Computed values

| Compound | Symmetry | System | measured | Method | Remark | Theoretical smallest direct gap [eV] |
|---|---|---|---|---|---|---|
| corundum-type In₂O₃ | R3̄c | (112̄0)-oriented surface, 5.5 Å film | bulk In2O3 (bixbyite, Ia-3): band gap 2.9 eV (direct) | HSE06 | - | 2.238 |
| tetragonal ZrTiO₄ | P4̄2₁m | (100)-oriented surface, 7.1 Å film | bulk ZrTiO4 (alloy, Pbcn): band gap 3.65 eV (diffuse reflectance at room temperature) | LDA+U | - | 2.904 |
| GaAlN2 | Cm | (010) surface, 4.7 Å film | - | HSE06@PBE | - | 2.846 |
| cubic Cs2NaAlF6 | Fm-3m | (110) surface, 12.1 Å film | - | PBEsol+D3 | - | 5.630 |
| Hf3TiS4Se4 | Pm | - | - | LDA | doubtful: the gap is so narrow that the bands may be crossed or inverted | 0.312 |
| monoclinic Ru₂GeSi | P2₁ | (001)-oriented surface, 9.5 Å film | bulk RuSi0.5Ge0.5 (alloy, P213): band gap 0.2 eV (electrical transport) | LAK | doubtful: the gap is so narrow that the bands may be crossed or inverted | 0.154 |
| BaAu2P4 | Fddd | (100) surface, 4.9 Å film | - | PBEsol | - | 0.526 |
| monoclinic SrCaO₄ | C2/m | (010)-oriented surface, 7.1 Å film | - | HSE06 | - | 3.784 |
| KClF2 | R-3m | (11-20) surface, 6.5 Å film | - | HSE06 | - | 5.204 |
| monoclinic FrAsH | C2/m | (010)-oriented surface, 11.5 Å film | - | HSEsol | - | 0.644 |
| aragonite CaCO₃ | Pnma | - | - | r2SCAN+D3(BJ) | - | 4.902 |
| Cs₂CaCdI₆ | - | slab model of the (101̄0) surface, about 7 Å thick | - | WC | - | 2.652 |
| triclinic MgTiO₃ | P1̄ | (100)-oriented surface, 10.0 Å film | bulk MgTiO3 (R-3): band gap 3.7 eV (298 K) | mTASK | - | 5.011 |
| BaAu4As2 | C2/m | (010) surface, 13.2 Å film | - | HSE06 | - | 0.169 |
| ZrSnSe4 | P21/m | - | - | HSE12s | - | 1.614 |
| CaZrP₂ | - | slab model of the (112̄0) surface, about 9 Å thick (on the ordered crystal's own axes) | - | r2SCAN | doubtful: the gap is so narrow that the bands may be crossed or inverted | 0.117 |
| BaTiF6 | R-3m | - | - | HISS+SOC | - | 7.958 |
| GaAlSe3 | Cmc21 | sheet, 1 layer | - | HSE06+D3 | - | 3.022 |
| orthorhombic AgAlS₂ | Pna2₁ | (100)-oriented surface, 13.2 Å film | bulk AgAlS2 (chalcopyrite, I-42d): band gap 3.13 eV | HSE06 | - | 2.894 |
| half-Heusler ZrNiGe | - | (110)-oriented surface, 4.1 Å film | - | HSE06 | - | 0.741 |
| RbAgS3 | C2/c | (001) surface, 10.5 Å film | - | HISS | - | 3.039 |
| rhombohedral Hg₃Zn₂Te₅ | R3m | - | - | HSE06 | - | 0.535 |
| orthorhombic MgCdZnS₃ | Imm2 | (010)-oriented surface, 7.9 Å film | - | TASK | - | 3.753 |
| CdSe | - | (10-10) film, about 11 Å thick, with Te for the outermost Se | - | HSE06@PBE | - | 1.464 |